DFT results

B2Al2P3Sb (Cm, monoclinic) by GGA-PBEsol → mean atomic volume 17.4 Å^3/atom
layered perovskite Sr2RuO4 (I4/mmm, tetragonal) by OFR2 → electronic density of states near the Fermi level (within about 0.2 eV) 0.490 states/eV per atom
Cr5Al2CN2 (R-3m, rhombohedral), fixed Ti5Al2CN2 cell by HSE06 hybrid DFT → electronic density of states near the Fermi level (within about 0.2 eV) 0.334 states/eV per atom, spin polarisation near the Fermi level 37.37 %, maximum site-projected spin moment 2.946 μB
CaMgAsO4F (C2/c) by r2SCAN meta-GGA → formation energy -2.77 eV per atom
Ni7Si (P-6m2) by PET-OMat-S (machine-learned potential) → formation energy -0.18 eV per atom
FeCo6Pd (Pmm2, orthorhombic) by OFR2 → electronic density of states near the Fermi level (within about 0.2 eV) 0.909 states/eV per atom, spin polarisation near the Fermi level -69.26 %, maximum site-projected spin moment 2.735 μB
Sr2FeTaO6 (P4/mmm, tetragonal) by DFT-LDA → net spin moment 0.37 μB per atom
CO2 (P42/mnm, tetragonal), at a pressure of 0.5 GPa by PBEsol+D3 → mean atomic volume 13.2 Å^3/atom [lab value: CO2 (Pa-3) at ambient pressure: volume = 14.82 Å³/atom (150 K, diffraction)]